SSe<sub>2</sub> (space group C2, No. 5) / rev-vdW-DF2 / volume per atom 24.5 Å³/atom
MgSSeZn(11-20) slab (space group P3m1, No. 156), d<sub>slab</sub> = 6.0 Å / revPBE+D3(BJ) / theoretical minimum direct energy gap 2.783 eV
AuNiSb2 (space group P-3m1), (11-20) surface, 4.2 Å film / GGA-PBE / γ<sub>surf</sub> 0.52 J m-2
PZT 50/50 (space group P4mm, No. 99), substitutional Cu impurity at the Pb site (Cu<sub>Pb</sub>) (site 2 of 2), site fraction 1/6 / GGA-PBEsol / a 3.972 angstrom / lattice constant c 8.534 angstrom / average bond length at the dopant site (4 nearest neighbors) 1.969 angstrom / relative change in volume per atom 0.383 %
Ni<sub>4</sub>Pd (space group C2/m, No. 12) / LDA / total magnetic moment per atom 0.57 μB/atom
AlAs<sub>2</sub>Ga<sub>2</sub>Sb(010) slab (space group Imm2, No. 44), d<sub>slab</sub> = 18.8 Å / GGA-PBE / theoretical minimum direct energy gap 0.591 eV
ilmenite-type magnesium metastannate(11-20) slab (space group R-3, No. 148), d<sub>slab</sub> = 10.6 Å / GGA-PBE / theoretical minimum direct energy gap 1.300 eV
Li<sub>2</sub>N<sub>2</sub>Sn(10-11) slab (space group P-3m1, No. 164), d<sub>slab</sub> = 10.0 Å / MACE-MPA-0 (machine-learned potential) / γ<sub>surf</sub> 1.09 J m-2
Ga<sub>3</sub>O<sub>6</sub>Sc (space group R3, No. 146) / GGA-PBE (remark: doubtful: it includes the strain energy of another functional's geometry) / enthalpy of formation -2.18 eV/atom
CsKSe(110) slab (space group F-43m, No. 216), d<sub>slab</sub> = 11.3 Å / AM05 / ionization potential 3.19 eV
N<sub>3</sub>Ti<sub>2</sub>Zr(010) slab (space group Immm, No. 71), d<sub>slab</sub> = 6.6 Å / LDA / mean density of states in a window of roughly ±0.2 eV centred on E<sub>F</sub> 0.374 states/eV per atom
ordered PtGe<sub>0.5</sub>Si<sub>0.5</sub>(010) slab (space group P2<sub>1</sub>/m, No. 11), d<sub>slab</sub> = 5.5 Å / GGA-PBEsol / mean density of states in a window of roughly ±0.2 eV centred on E<sub>F</sub> 0.448 states/eV per atom
ordered W<sub>0.75</sub>Mo<sub>0.25</sub>Se<sub>2</sub> (space group Pm, No. 6) / PBE+D3(BJ) / mean bond length at the Se site for 3-fold coordination 2.567 angstrom
Ga3AlN4 (space group P3m1), neutral N vacancy (site 2 of 4), under +3% of biaxial strain in the (0001) plane, 32-atom cell / GGA-PBEsol / average outward relaxation of the first-neighbor shell around the defect -0.050 angstrom / maximum host-atom displacement 0.112 angstrom
AuMg<sub>3</sub>(0001) slab (space group P6<sub>3</sub>/mmc, No. 194), d<sub>slab</sub> = 17.1 Å / AM05 / theoretical band gap E<sub>g</sub> 0.00 eV
AlGa<sub>2</sub>N<sub>3</sub> (space group Cmc2<sub>1</sub>, No. 36), neutral vacant N site (Va<sub>N</sub>) (site 2 of 3), 24-atom simulation cell / HSE (remark: doubtful) / cell spin magnetic moment 0.500 μ_B / largest single-site spin moment (m<sub>max</sub>) 0.084 μ_B
In<sub>4</sub>O<sub>3</sub>Te<sub>3</sub> (space group P1, No. 1), neutral H interstitial (H<sub>i</sub>), 30-atom cell, μ<sub>i</sub> = μ<sub>i</sub>(pure element) / GGA-PBEsol (remark: doubtful: it relaxed to a cell whose proportions differ from the given one's by over 8%) / E<sub>f</sub> 0.00 eV
SSeSn (space group P3m1, No. 156), ε<sub>biaxial</sub> = -1.2%, strain plane (0001) / HSEsol / theoretical width of the largest electronic gap close to E<sub>F</sub> 1.553 eV / theoretical energy of the lowest unoccupied state relative to the highest occupied state 1.553 eV [experimental value: SSeSn (alloy, P-3m1): band gap 1.59 eV (nanostructure, diffuse reflectance)]
ordered Sc<sub>0.5</sub>In<sub>0.5</sub>N (space group R-3m, No. 166), neutral vacant In site (Va<sub>In</sub>), 28-atom simulation cell / r²SCAN (remark: doubtful: the moment doesn't fit the electron count, so bands are partly filled on this k-mesh) / cell spin magnetic moment 2.704 μ_B / largest single-site spin moment (m<sub>max</sub>) 0.257 μ_B
alpha-cristobalite silica(001) slab (space group P4<sub>1</sub>2<sub>1</sub>2, No. 92), d<sub>slab</sub> = 8.8 Å / PET-OMat-S (machine-learned potential) / γ<sub>surf</sub> 1.91 J m-2 [experimental value: SiO2 (phase not stated): mean surface energy 0.287 J/m² (surface free energy in vacuo)]
Al<sub>4</sub>Li<sub>5</sub> (space group C2/m, No. 12) / r²SCAN / a 7.718 angstrom / b-axis lattice constant 4.450 angstrom / lattice constant c 8.391 angstrom
PtPdGeSi (space group Pmc21), (010) surface, 6.2 Å film / GGA-PBE / mean nearest-neighbour distance 2.406 angstrom / height difference between the highest and lowest nuclei in the film 4.815 angstrom / minimum interatomic distance 2.340 angstrom
AgCu3O2 (space group R-3m) / GGA-PBEsol / volume per atom 13.8 Å³/atom
InLa<sub>2</sub>Ni<sub>2</sub>(100) slab (space group P4/mbm, No. 127), d<sub>slab</sub> = 11.3 Å / r²SCAN / workfunction 2.56 eV